[r²SCAN] HfNi2Si3 in I4/mmm: minimum Grüneisen parameter of zone-center modes above 50 cm⁻¹ = 0.40, Grüneisen parameter γ of the highest Γ-point mode = 2.21, pressure coefficient dν/dP of the highest optical mode at Γ = 8.12 cm⁻¹ per GPa, maximum zone-center phonon frequency without the nonanalytic correction = 510 1/cm, pressure coefficient of the highest-frequency Raman mode = 8.12 cm⁻¹ per GPa, bulk modulus from hydrostatic compression = 139 GPa
[the Bethe-Salpeter equation for an X-ray absorption spectrum (on r2SCAN's bands)] Sr2Cu2ZnO2S2 in I4/mmm: S K-edge XANES first-peak cross section (BSE) = 0.26 Mb
[r²SCAN] Na3Pd2O4 in Cmcm: heat of formation = -1.11 eV/atom
[AMSET without the carriers' screening of phonons (r2SCAN's bands fitted to HSE06's, with spin-orbit coupling)] Na2Ga2GeS6 in Fdd2: hole mobility at 600 K (AMSET) = 1 cm²/(V s), maximum p-type power factor at 600 K from AMSET = 0.9 μW/(cm K²), p-type Seebeck coefficient S (10¹⁹ cm⁻³, 600 K, AMSET) = 476 uV/K, ZT_max (p-type, T = 600 K, κ_ph assumed) = 0.05, AMSET hole mobility along the second-best axis at 600 K = 1 cm²/(V s), hole POP scattering rate at 600 K (undoped crystal) = 553.7 per ps
[HSE06+D3] Ho2CF2 in P-3m1 (remark: 4f levels left out): calculated band gap E_g = 1.94 eV
[r2SCAN+rVV10] Ag2S3 in Fdd2, (120)-oriented surface (remark: may be polar): surface energy γ = 0.43 J m⁻²
[Boltzmann equation in r2SCAN+U] Sr2Cu(AsO4)2 in C2/m (remark: without scattering by spins): lattice thermal conductivity anisotropy κ_max/κ_min at 300 K (r2SCAN+U, BTE) = 1.24, lowest directional κ_L at 300 K (r2SCAN+U, phonon BTE) = 1.53 W/(m·K), average κ_lat (r2SCAN+U, 300 K) = 1.75 W/(m·K)
[r²SCAN] LaCu2Sb2 in Cmcm: heat of formation = -0.61 eV/atom
[r²SCAN] Dy4S3 in R-3m: r2SCAN plasma frequency = 2.63 eV, r2SCAN square-wire resistivity ρ (w = 8 nm, T = 300 K) = 71.6 μΩ·cm, electrical resistivity due to phonon scattering at 77 K, calculated with Ziman's formula and the r2SCAN functional = 9.73 μΩ·cm, electron mean free time in the Drude model at 300 K = 13.7 fs, temperature coefficient of resistivity (TCR) due to electron-phonon scattering at 300 K, calculated with r2SCAN = 0.355 % per K, r2SCAN electrical resistivity anisotropy ratio (max/min) = 2.21
[HSE06, on the structure from r2SCAN, of the electrons alone, at long wavelengths] beta-Ga2Se3 in Cc: Δn (HSE06) = 0.069, refractive index n (HSE06) = 2.570; vs experimental value: Ga2Se3 (F-43m): refractive index 2.7 (Wemple-DiDomenico fit to the index from reflectance below the gap)
[r2SCAN+rVV10, at 300 K with vibrations] Dy3SnSe2 in Immm: equilibrium volume at 300 K (r2SCAN + phonons) = 25.76 Å³/atom
[r2SCAN+rVV10] BiIn3Te2 in I4/mmm, (110) surface: E_vac − E_F = 4.35 eV
[r²SCAN] Ca2NiAlO5 in Ima2: mass density = 3.96 g/cm3, energy relative to competing phases = 17 meV/atom, cohesive energy per atom = 5.63 eV/atom, total DOS at the Fermi energy = 0.08 per eV per atom
[phonons at Γ and the response to a field (r2SCAN)] CuMg2GaSe4 in I-42m: static dielectric constant used in AMSET = 8.5, effective polar phonon energy = 35 meV
[r²SCAN] TlSc4N3 in P63/mmc: cell volume per atom = 14.2 Å³/atom
[r²SCAN] Y3Al4 in Immm, (001)-oriented surface: surface energy γ = 0.96 J m⁻²